Calculations on Ba2Al2O5 (P4/mmm) with DFT-PBEsol yield an elastic constant C$_{33}$ of 251.5 GPa, an elastic constant C$_{44}$ of 83.14 GPa and a Hill-averaged Poisson ratio of 0.264.
With DFT-PBEsol, we obtain for PdNiSi (P4/nmm, tetragonal) an elastic constant C$_{33}$ of 367.3 GPa, an elastic constant C$_{44}$ of 84.26 GPa, a Hill-averaged Poisson ratio of 0.335, a polycrystalline longitudinal sound velocity of 6.020 km/s, a transverse acoustic velocity v$_{T}$ in polycrystalline form of 3.000 km/s and a Debye temperature from elastic constants of 432.8 K.
With DFT (LDA), we obtain for TlSe-type TlInSe$_{2}$ an elastic constant C$_{33}$ of 85.54 GPa, an elastic constant C$_{44}$ of 15.54 GPa, a Hill-averaged Poisson ratio of 0.292, a polycrystalline longitudinal sound velocity of 2.808 km/s, a transverse acoustic velocity v$_{T}$ in polycrystalline form of 1.523 km/s and a Debye temperature from elastic constants of 169.7 K. In experiments on TlInSe2 (I4/mcm), the C33 is 83.54 GPa (single crystal, ultrasonic pulse-echo overlap) and the C44 is 11.88 GPa (single crystal, ultrasonic pulse-echo overlap).
Calculations on CrW$_{2}$CN$_{2}$ (I4/mmm, tetragonal) with DFT-PBEsol yield an elastic constant C$_{33}$ of 530.5 GPa, an elastic constant C$_{44}$ of 109.0 GPa, a Hill-averaged Poisson ratio of 0.302, a polycrystalline longitudinal sound velocity of 6.613 km/s, a transverse acoustic velocity v$_{T}$ in polycrystalline form of 3.519 km/s and a Debye temperature from elastic constants of 550.1 K.
With HISS, we obtain for Pt$_{5}$InGe (P4/mmm, tetragonal) an elastic constant C$_{33}$ of 306.7 GPa, an elastic constant C$_{44}$ of 87.13 GPa, a Hill-averaged Poisson ratio of 0.338, a polycrystalline longitudinal sound velocity of 4.385 km/s, a transverse acoustic velocity v$_{T}$ in polycrystalline form of 2.171 km/s and a Debye temperature from elastic constants of 287.4 K.
Calculations on Ru3IrNiAl5 (P4mm) with DFT-PBEsol yield an elastic constant C$_{33}$ of 358.8 GPa, an elastic constant C$_{44}$ of 124.4 GPa, a Hill-averaged Poisson ratio of 0.271, a polycrystalline longitudinal sound velocity of 6.454 km/s, a transverse acoustic velocity v$_{T}$ in polycrystalline form of 3.619 km/s and a Debye temperature from elastic constants of 510.9 K.
Calculations on VRh$_{7}$ (P$\bar{6}$m2, hexagonal) with DFT-PBEsol yield an elastic constant C$_{33}$ of 538.5 GPa, an elastic constant C$_{44}$ of 96.80 GPa, a Hill-averaged Poisson ratio of 0.305, a polycrystalline longitudinal sound velocity of 6.236 km/s, a transverse acoustic velocity v$_{T}$ in polycrystalline form of 3.305 km/s and a Debye temperature from elastic constants of 463.1 K.
With DFT-r2SCAN, we obtain for MoB$_{3}$ (R$\bar{3}$m, rhombohedral) an elastic constant C$_{33}$ of 431.0 GPa, an elastic constant C$_{44}$ of 253.2 GPa, a Hill-averaged Poisson ratio of 0.174, a polycrystalline longitudinal sound velocity of 10.06 km/s, a transverse acoustic velocity v$_{T}$ in polycrystalline form of 6.320 km/s and a Debye temperature from elastic constants of 990.0 K.